DFT results

Compound & Space group & System & Functional & Remark & Result & measured \\
\hline
AgSbSe2 & R-3m & - & r2SCAN & doubtful: it includes the strain energy of another functional's geometry & ΔHf -0.20 eV atom⁻¹ & AgSbSe2 (Fm-3m): formation enthalpy -91 kJ/mol (298 K, EMF) \\
hexagonal Eu3Ga2Al3 & P6_3/mmc & - & PBE+U & - & volume 24.8 Å³ per atom & - \\
tetragonal Hf3ZrO8 & P-42m & uniaxial strain ∥ [001]: -2% & PBEsol & without LO-TO splitting & ω_max(Γ) 709 cm⁻¹ & - \\
trigonal Al3N2P & P3m1 & - & LAK & - & DOS within ~0.2 eV of EF 0.020 states/eV per atom & - \\
cubic K3SbTe4 & I-43m & - & PBEsol & - & arithmetic mean of the Voigt and Reuss shear moduli 4.04 GPa; E_VRH 10.99 GPa; elastic stiffness constant C11 24.58 GPa; elastic stiffness constant C12 7.43 GPa; elastic stiffness constant C44 2.31 GPa & - \\
WMoS4 & - & freestanding sheet, under an in-plane biaxial strain of -0.5% & LDA & - & calculated direct band gap 1.882 eV & - \\
orthorhombic FeCuSi2 & Pmn2_1 & at p = 6 GPa & PBEsol & - & DOS within ~0.2 eV of EF 0.573 states/eV per atom & - \\
NbZr2Al3N6 & P3m1 & - & MACE-MPA-0 (machine-learned potential) & without LO-TO splitting & ω_max(Γ) 666 cm⁻¹ & - \\
hexagonal Na2GaBC2 & P-6m2 & - & PBEsol & - & volume 12.4 Å³ per atom & - \\
orthorhombic GeSb2Se2Te2 & Imm2 & - & optB88-vdW & - & volume 31.6 Å³ per atom & - \\
Li4Nb3Mn3Te2O16 & Cm & +2.4% uniaxial strain along [010] & PBE & not the ground state & magnetic moment per atom 0.50 μB/atom & - \\
rhombohedral bismuth & R-3m & - & PET-OMAD-S (machine-learned potential) & - & arithmetic mean of the Voigt and Reuss shear moduli 14.36 GPa; E_VRH 37.78 GPa; elastic stiffness constant C11 61.76 GPa; elastic stiffness constant C12 24.39 GPa; elastic stiffness constant C13 25.72 GPa; elastic stiffness constant C33 39.53 GPa & shear modulus 12 GPa, Young's modulus 31.38 GPa, C11 63.5 GPa (single crystal, 300 K), C12 24.7 GPa (301 K), C13 24.9 GPa (290 K, ultrasonic pulse echo overlap), C33 38.2 GPa (single crystal, 295 K) \\